Calculated properties

Crystal	Space group	Method	Formation energy per atom [eV/atom]	observed
ReNF	I4/m	PBE	-0.55	-
MoZr4SiB2	#140	r2SCAN	-0.69	-
CdTl2F4	#139	HSEsol	-1.95	-
AuPdLu	#107	r2SCAN	-0.90	-
BeB2C4	#8	r2SCAN	-0.01	-
TlBa2NbO6	Fm-3m	r2SCAN	-2.60	-
RhPd3Pt2Si3	Amm2	PBE	-0.71	-
Ga2Gd	#194	PBE	-0.65	Ga2Gd (P6/mmm): formation enthalpy -218.4 kJ/mol (high-temperature direct synthesis calorimetry)
Y4B7C9	#6	PBE	-0.40	-
S3O4F6	#1	r²SCAN+D4	-1.57	-
VPtO4	#109	r²SCAN+rVV10	-1.70	-
NaZrO5As	#15	r²SCAN+rVV10	-2.48	-
monoclinic rubidium tantalate	-	r2SCAN	-2.85	-
VFeMnO6	#4	r²SCAN+U	-1.93	-
Ra2NbMoO6	Fm-3m	r2SCAN	-2.83	-
AlFe2Sc4Si3	#8	r2SCAN	-0.60	-
Na3SbO4 (sodium orthoantimonate)	#13	r²SCAN+rVV10	-1.88	Na3SbO4 (phase not stated): formation enthalpy -352 kcal/mol (298 K)
PdTl2KBr5	#123	r²SCAN+rVV10	-0.96	-
Cu5Sr4O10	#2	r²SCAN+rVV10	-1.79	-
MnO (manganese(II) oxide)	#61	PBE+U	-2.00	MnO (cubic, Fm-3m): formation enthalpy -385.1 kJ/mol (298 K)
AuRb3Br2	#139	r2SCAN	-1.41	-
Ta3AlO8	#65	r2SCAN	-3.01	-
Os3Cr3La4O18	#8	r2SCAN	-2.43	-
Fe2AlTe4	Fd-3m	r2SCAN	-0.16	-